Calculated properties

LaMn₂Ge₂ (#139) (biaxially strained by -1.5% in the (001) plane) was studied in GGA-PBE, where its lattice constant a equals 3.995 Å, its cell length c equals 11.32 Å, its ρ equals 7.244 g/cm^3, its average distance from each atom to its closest neighbor equals 2.583 Å, its shortest La nearest-neighbour distance equals 3.168 Å and its d_max from La to its first coordination shell equals 3.464 Å. In the lab, unstrained LaMn2Ge2 (I4/mmm) shows a = 4.19, c = 10.95 Å (single crystal, X-ray diffraction). NiPS₃ (#12) (biaxially strained by -0.75% in the (001) plane) was studied in rVV10, where its computed minimum vertical band gap equals 0.841 eV. As measured, unstrained NiPS3 (C2/m) has a band gap of 1.6 eV.